DFT results

ZnSeO4 (No. 82); DFT-r2SCAN; bulk elastic modulus 18 GPa
Zr2Ni2In (No. 127); DFT-r2SCAN; ρ 8.04 g cm⁻³; decomposition energy (negative if stable) -65 meV per atom; cohesive energy 5.16 eV/atom; DOS(E_F) 0.56 per eV per atom
MnSc2O4 (No. 227); r²SCAN+U; max. atomic moment 4.12 μB; saturation magnetic polarisation J_s 0.00 T; FM stabilisation energy against the most favourable competing order -6 meV per magnetic atom
(103)-oriented tetragonal spinel CdMn2O4 surface; DFT-r2SCAN; E_surf 0.92 J m⁻²
wurtzite CdTe (P63mc); HSE06+D3; calculated band gap E_g 1.72 eV; vs experimental value: CdTe (P63mc): band gap = 1.47 eV (film, UV-Vis absorption)
Sr4V4O11 (Pm); DFT-HSE06; calculated band gap E_g 1.96 eV
CsHPO3F (No. 2); DFT-HSE06; calculated smallest valence-to-conduction band separation at the same k-point 7.16 eV
TlSe-type InGaSe2; DFT-r2SCAN; ρ 5.45 g cm⁻³; decomposition energy (negative if stable) 100 meV per atom; cohesive energy 3.16 eV/atom; DOS(E_F) 0.02 per eV per atom
SnGeO4 (No. 65); r²SCANh; net magnetization 0.00 μB/atom
MgTi4Co5 (No. 166); DFT-PBEsol; ΔH_f -0.35 eV/atom
In2AsP (No. 115); r²SCAN+rVV10; ρ 5.20 g cm⁻³; decomposition energy (negative if stable) 5 meV per atom; cohesive energy 3.33 eV/atom
PuCo2B2 (No. 139); DFT-r2SCAN; max. atomic moment 4.69 μB; saturation magnetic polarisation J_s 0.98 T; magnitude of the spin polarisation P at the Fermi energy 47 %
CuPS (No. 60); DFT-r2SCAN; bulk elastic modulus 88 GPa
S (No. 58); r²SCAN+rVV10; atomic volume 25.5 Å3/atom; vs experimental value: volume = 26.05 Å³/atom (diffraction)
Ga2Se5 (C2/m), (10-1) surface; r²SCAN+rVV10; E_surf 0.17 J m⁻²
In3AsP2 (No. 9); HSE06, with r²SCAN's spin-orbit correction; calculated absorber band gap in the cell 1.02 eV
Cu2Te3 (No. 12); rev-vdW-DF2; ρ 7.29 g cm⁻³; decomposition energy (negative if stable) 30 meV per atom; DOS(E_F) 0.41 per eV per atom
(01-13)-oriented NaAlPH surface (No. 156); DFT-r2SCAN; E_surf 0.77 J m⁻²
Zr5Bi (No. 65); DFT-r2SCAN; ρ 7.89 g cm⁻³; decomposition energy (negative if stable) 54 meV per atom; cohesive energy 5.28 eV/atom; DOS(E_F) 0.99 per eV per atom
ZnAlCrO4 (No. 74); DFT-HSE06; max. atomic moment 2.45 μB; saturation magnetic polarisation J_s 0.00 T; FM stabilisation energy against the most favourable competing order -16 meV per magnetic atom
Be2SeS (No. 115); GW (G₀W₀@HSE06); calculated band gap E_g 4.38 eV
Sc4SbTe3 (No. 194); DFT-r2SCAN; shear modulus μ 40 GPa; E-modulus 100 GPa
KAg4F5 (No. 87); r²SCAN+rVV10; ρ 6.26 g cm⁻³; decomposition energy (negative if stable) 47 meV per atom; cohesive energy 3.30 eV/atom
Ba4MgSi2N6 (No. 70); r²SCAN+rVV10; shear modulus μ 32 GPa; E-modulus 86 GPa
(130)-oriented Sr2CdAs2 surface (No. 36); r²SCAN+rVV10; valence band maximum below the vacuum level 3.46 eV
CsCO2N4 (No. 2); DFT-HSE06; calculated band gap E_g 2.67 eV
CsMnCrF6 (No. 74); r²SCAN+U; atomic volume 16.3 Å3/atom
La3BeCrS7 (No. 173); DFT-r2SCAN; atomic volume 22.4 Å3/atom
CuV5O12 (No. 5); r²SCAN+U; net magnetization 0.11 μB/atom
NaSb3O4I2 (Amm2); DFT-HSE06; calculated smallest valence-to-conduction band separation at the same k-point 2.68 eV
Nb2AlB6 (No. 191); DFT-r2SCAN; ΔH_f -0.51 eV/atom
(100)-oriented CaP2 surface (No. 33); DFT-r2SCAN; E_surf 0.30 J m⁻²